Simulation summary

When orthorhombic ordered W0.75Mo0.25Si2 (Immm) is calculated with PBE, the formation energy is -0.38 eV per atom.

We ran optB86b-vdW on β-NiS (remark: doubtful: it includes the strain energy of another functional's geometry) and found that its formation energy is -0.51 eV per atom. Experimentally, it has a formation enthalpy of -82 kJ/mol (millerite, 298.15 K).

When orthorhombic TaNaO3 (Pnma) is calculated with PBEsol, the formation energy is -2.73 eV per atom. Measurements on it find a formation enthalpy of -1378 kJ/mol, or -2.856 eV/atom (orthorhombic perovskite, powder, 298 K, oxide melt solution calorimetry with thermochemical cycle).

When a two-dimensional crystal of monoclinic In6Se5S (Cm) (1-layer slab) is calculated with PBE+D3 (remark: doubtful: it includes the strain energy of another functional's geometry), the formation energy is -0.49 eV per atom.

We ran r²SCAN+D4 on rhombohedral Al2S3 (R-3c) (remark: doubtful: it includes the strain energy of another functional's geometry) and found that its formation energy is -1.28 eV per atom. As measured, Al2S3 (P61) has a formation enthalpy of -724 kJ/mol (single crystal, 298 K).

When a two-dimensional crystal of orthorhombic H3OF (Pnma) (1-layer slab) is calculated with PBEsol+D3(BJ) (remark: doubtful: it includes the strain energy of another functional's geometry), the formation energy is -1.42 eV per atom.

When orthorhombic WV2Ge6 (C222) is calculated with LDA (remark: doubtful: it includes the strain energy of another functional's geometry), the formation energy is -0.15 eV per atom.

We ran LDA on tetragonal ordered Zr0.5Hf0.5N (P4/mmm) (remark: doubtful: it includes the strain energy of another functional's geometry) and found that its formation energy is -2.41 eV per atom.

We ran PBEsol on SnSiO4 (C2221) and found that its formation energy is -2.06 eV per atom.

When orthorhombic TiSiGe (Fdd2) is calculated with MACE-MPA-0 (machine-learned potential), the formation energy is -0.46 eV per atom.

We ran PBE on a sheet of Sn2SiGeSe6S2 and found that its formation energy is -0.27 eV per atom.

We ran revPBE on monoclinic ordered Hf0.5Ti0.5Si (P2_1/m) (remark: doubtful: it includes the strain energy of another functional's geometry) and found that its formation energy is -0.75 eV per atom.

When Al2TaVO8 (I-4) is calculated with PBEsol, the formation energy is -2.71 eV per atom.

When orthorhombic PtZrGe2 (Pmn2_1) is calculated with r2SCAN, the formation energy is -0.60 eV per atom.

We ran LAK on monoclinic SiGeN2O (P2_1) (remark: doubtful: it includes the strain energy of another functional's geometry) and found that its formation energy is -1.26 eV per atom.

We ran WC on orthorhombic NiPdSi2 (Pmn2_1) (remark: doubtful: it includes the strain energy of another functional's geometry) and found that its formation energy is -0.51 eV per atom.